Calculated properties

rev-vdW-DF2 run on MoTe2 (P2_1/m), two-dimensional crystal, 3 ML finished: vacuum work function = 4.50 eV; vs observed: MoTe2 (1T' (monoclinic), P21/m): work function 4.5 eV (film, UPS)